crystal; space group; system; method; remark; result; experiment
TiSn2TaS8; -; neutral sulfur vacancy (V_S) (next to 1 Sn and 2 Ta) in a sheet, supercell of 36 atoms; rev-vdW-DF2; doubtful; WF 5.62 eV; -
Rh5Pt2; I4/mmm; (001) facet, 13.4 Å thick; r²SCAN; -; "average nearest-neighbor distance 2.680 Å; film thickness (nucleus to nucleus) 11.31 Å; smallest interatomic separation 2.663 Å"; -
TaNbCrRu; P4mm; (110) facet, 4.4 Å thick; GGA-PBEsol; -; WF 4.47 eV; -
CrCo2; Cmcm; (010) facet, 6.4 Å thick; optB86b-vdW+SOC; doubtful: it includes the strain energy of another functional's geometry; E_surf 3.46 J/m²; -
antifluorite K2Po; -; (111) facet, 14.3 Å thick; r2SCAN+D4; doubtful: it includes the strain energy of another functional's geometry; E_surf 0.16 J/m²; -
Ba2SiSe4; P2_1/m; barium-site rubidium (Rb_Ba) (11-fold site), 25% Rb doping; r²SCAN; -; "a 7.127 Å; unit-cell parameter b 6.645 Å; unit-cell edge length c 9.535 Å; average distance from the impurity site to the 11 nearest atoms 3.571 Å; lattice volume change on a per-atom basis -1.117 %"; -
HfMo2; Fd-3m; neutral molybdenum vacancy (V_Mo), 24-site supercell, μ_Hf at the Hf-rich limit; HSE; doubtful: it includes the strain energy of another functional's geometry; formation energy 3.81 eV; -
CsRbNaYCl6; F-43m; -; SevenNet-0 (machine-learned potential); -; formation energy from the elements -2.21 eV atom⁻¹; -
La4RhPd; P4/mcc; -; HSE; -; calculated bandgap 0.00 eV; -
PrRuGe; P4/nmm; (100) facet, 4.2 Å thick; PBEsol+SOC; -; net spin moment 0.57 μ_B/atom; -
SrMnSb2; P4/nmm; -; GGA-PBEsol; not the ground state; "average DOS within approximately ±0.4 eV of the Fermi level 0.721 states/eV per atom; maximum atom-resolved spin moment 3.404 Bohr magnetons"; SrMnSb2 (orthorhombic Pnma): ordered moment 3.8 μB (for Mn, neutron diffraction)
ScIrGa; Pnma; (100) surface, 12.6 Å film; HSE; -; average DOS within approximately ±0.2 eV of the Fermi level 0.506 states/eV per atom; -
RuAg2Zn5; C2/m; -; r²SCAN; doubtful; average DOS within approximately ±0.4 eV of the Fermi level 0.347 states/eV per atom; -
WPtNi; I4mm; (110) facet, 9.6 Å thick; r²SCAN; -; E_surf 2.80 J/m²; -
ordered Cd0.4Zn0.6O; Imm2; zinc-site aluminum (Al_Zn) (site 1 of 2), 1 out of 9; r²SCAN; -; "calculated largest spacing between adjacent energy levels near the Fermi level 0.470 eV; calculated energy of the lowest unoccupied state relative to the highest occupied state 0.000 eV"; Cd0.4Zn0.6O (alloy, wurtzite, P63mc): optical gap 2.95 eV (direct, electrodeposited polycrystalline film, optical transmission)
Sc6ZnTe2; P-62m; -; MS-B86bl; -; average DOS within approximately ±0.4 eV of the Fermi level 1.057 states/eV per atom; -
Pd3Ni7; P-6m2; nickel-site zinc (Zn_Ni) (site 4 of 4), 14.3% Zn doping; AM05; -; "average DOS within approximately ±0.4 eV of the Fermi level 1.417 states/eV per atom; degree of spin polarisation around EF -50.00 %; total spin moment ms of the cell 3.793 Bohr magnetons; maximum atom-resolved spin moment 0.746 Bohr magnetons"; -
ordered MoSe0.5S1.5; Pm; 2D sheet, 1-layer-thick film; G0W0+BSE; -; "binding energy E_bind of the lowest momentum-direct exciton 0.526 eV; energy of the lowest optically active exciton 2.033 eV"; -
V; Fd-3m; (111) facet, 9.9 Å thick; r²SCAN; -; "average nearest-neighbor distance 2.505 Å; film thickness (nucleus to nucleus) 7.812 Å; smallest interatomic separation 2.380 Å"; -
Sb4TeSe5; Cm; -; r2SCAN+D3(BJ); -; formation energy from the elements -0.26 eV atom⁻¹; -
ordered Sr0.5Ca0.5N2; C2; strontium-site lutetium (Lu_Sr), 1 out of 4; PBEsol+SOC; -; average DOS within approximately ±0.4 eV of the Fermi level 0.420 states/eV per atom; -
YRh2Bi2; Pmmn; neutral bismuth self-interstitial (Bi_i), supercell of 30 atoms; r²SCAN; -; max. displacement of host atoms 2.645 Å; -
Y4S3O4; Amm2; oxygen-site nitrogen (N_O) (site 2 of 3), 1 out of 12; r²SCAN; -; "a 8.156 Å; unit-cell parameter b 3.772 Å; unit-cell edge length c 12.20 Å; average distance from the impurity site to the 4 nearest atoms 2.257 Å; lattice volume change on a per-atom basis 0.911 %"; -
KGeF3; P2_1/m; -; SevenNet-l3i5+D3(BJ) (machine-learned potential); -; B0 16 GPa; -
ordered YAs0.75Sb0.25; Cmmm; antimony-site tellurium (Te_Sb), 1 out of 4; r2SCAN+SOC; doubtful: it includes the strain energy of another functional's geometry; energy of substitution -1.03 eV; -
KCeSiS4; P2_1; -; HSE03; doubtful; calculated largest spacing between adjacent energy levels near the Fermi level 2.898 eV; band gap 2.68 eV (powder, diffuse reflectance)
Sc2V2Ge2N; I4/mmm; germanium-site tin (Sn_Ge), 1 out of 10; r²SCAN; doubtful: the cells may differ in a second way, such as a distortion that only some of them made, so their differences needn't come from the stated change; average DOS within approximately ±0.4 eV of the Fermi level 0.592 states/eV per atom; -
SrAu2Al2; P4/nmm; (100) facet, 6.7 Å thick; GGA-PBEsol; -; E_surf 1.03 J/m²; -
Ir4Co8NiPt; C2; -; r²SCAN; -; "average DOS within approximately ±0.4 eV of the Fermi level 1.004 states/eV per atom; degree of spin polarisation around EF -47.88 %; maximum atom-resolved spin moment 2.114 Bohr magnetons; mixing energy relative to Ir2Co4Pt and Ir2Co4Ni in the Imm2 structure -2.388 meV per atom"; -
In6GaP6Sb; Cm; neutral antisite gallium on the indium sublattice (Ga_In) (site 1 of 6), 42-atom host supercell, chemical potentials taken from the elemental phases; SCAN+rVV10; doubtful: it includes the strain energy of another functional's geometry; formation energy -0.01 eV; -
V2Se; P4/nmm; Br substituting for Se, 1 in 8; HISS; -; average DOS within approximately ±0.4 eV of the Fermi level 0.537 states/eV per atom; -
baryte (BaSO4); -; (100) facet, 13.3 Å thick; HSE; -; calculated direct gap Eg,dir 5.748 eV; -